DFT results

Q: What does GGA-PBEsol give for Mn7Ru in I4/mmm, tetragonal?
A: The volume is 11.1 Å³/atom.

Task: estimate the GGA-PBEsol result for tantalum monophosphide (TaP) in I41md, tetragonal (+1.5% (100) biaxial strain) (remark: doubtful: two programs disagree under PBEsol).
Answer: extinction coefficient at 589 nm 2.484

Q: What does PET-OMat-S (machine-learned potential) give for HgPbSeTe in R3m, rhombohedral?
A: The volume is 38.4 Å³/atom.

Q: What does GGA-PBEsol give for InIrMn2 in F-43m, cubic (lattice parameters set to Mn2CoIn values)?
A: The net magnetic moment is 0.48 μB/atom.

Q: What does DFT-LDA give for AlGa4N2P3 in R3m, rhombohedral (lattice parameters set to Ga4AlN2As3 values)?
A: The theoretical band gap is 0.00 eV.

Task: estimate the DFT-LDA result for Cu3LuO12V4 in Im-3, cubic (remark: doubtful: it includes the strain energy of another functional's geometry).
Answer: formation energy -2.40 eV/atom

Q: What does HSE06+D3(BJ) give for BaSbTe2F in C2/m?
A: The formation energy is -1.68 eV/atom.

Q: What does MS-PBEl give for Y2Pd12BiP in I4/mmm?
A: The density of states within about 0.4 eV of the Fermi level is 0.463 states/eV per atom.

Task: estimate the PET-OMAD-S+D3(BJ) (machine-learned potential) result for Cd6S2SeTe3 in Cm, monoclinic (-2% (001) biaxial strain).
Answer: volume 28.4 Å³/atom

Q: What does GGA-PBEsol give for WZnGa2 in I-4m2 (remark: doubtful: differences from other cells or methods may come from unequal k-meshes, smearings or other settings)?
A: The bulk modulus is 165 GPa.

Q: What does HSE06 hybrid DFT give for BaSrCu2O8 in P1?
A: The theoretical smallest direct gap is 2.255 eV.

Task: estimate the HSE06+D3 result for C18H16O4S2 in P21/c.
Answer: mean electron effective mass 7.10 m_e

Task: estimate the GGA-PBEsol result for Cd2O8SiSn2 in C2/m, monoclinic (pressurized to 7.5 GPa).
Answer: mean electron effective mass 0.23 m_e

Measurements on unstrained LaFeO3 (orthorhombic perovskite, Pnma) find an ordered moment of 4.6 μB (for Fe).
Q: What does GGA-PBEsol give for rhombohedral LaFeO3 in R-3c (+1% uniaxial strain along [11-20])?
A: The largest spin moment on one atom is 2.429 μB.

In the lab, unstrained MnO2 (P42/mnm) shows a volume of 9.21 Å³/atom (diffraction).
Q: What does GGA-PBEsol give for beta-MnO2 in P42/mnm (-0.75% biaxial strain in the (001) plane)?
A: The volume is 8.9 Å³/atom.

Q: What does DFT-LDA give for krypton (Kr) in Fm-3m, cubic?
A: The median energy of the optical transitions is 12.19 eV.

Q: What does PBEsol+DMFT give for T′-lanthanum copper oxide (-0.8% (100) biaxial strain)?
A: The largest lasting moment of a d shell in the paramagnet is 0.154 μB, the largest instantaneous moment of a d shell is 0.732 μB and the mass enhancement of the quasiparticles is 1.470.

Task: estimate the r2SCAN meta-GGA result for C3Ge4Si in P-6m2, hexagonal (remark: doubtful: it includes the strain energy of another functional's geometry).
Answer: formation energy 1.25 eV/atom

Q: What does HSE03 give for Mg2Pt4B in Cmmm (-1% biaxial strain in the (001) plane) (remark: doubtful: differences from other cells or methods may come from unequal k-meshes, smearings or other settings)?
A: The density of states within about 0.2 eV of the Fermi level is 0.233 states/eV per atom.

Q: What does r2SCAN meta-GGA give for Al2BaO6Zr in P21/c, monoclinic?
A: The mean electron effective mass is 0.96 m_e.

Q: What does DFT-LDA give for ordered Bi2Se0.5S0.5Te2 in Pm, monoclinic?
A: The theoretical band gap is 0.45 eV.

Q: What does SevenNet-0 (machine-learned potential) give for Au2GeS2Se2Sr in P21212, orthorhombic (P21212 ordering, 46% unlike pairs) (remark: doubtful: it relaxed to a cell whose proportions differ from the given one's by over 8%)?
A: The energy relative to the C2 order is -23.02 meV/atom.

Q: What does GGA-PBEsol give for Bi2SnTi6 in P-62m, hexagonal?
A: The elastic constant C44 is 43.00 GPa, the Poisson's ratio (Hill average) is 0.377, the longitudinal speed of sound in a polycrystal is 4.380 km/s, the transverse speed of sound in a polycrystal is 1.947 km/s and the elastic Debye temperature is 243.8 K.

Q: What does SevenNet-l3i5 (machine-learned potential) give for AgHf3Mn2 in P4/mmm, tetragonal (pressurized to 15 GPa)?
A: The volume is 16.0 Å³/atom.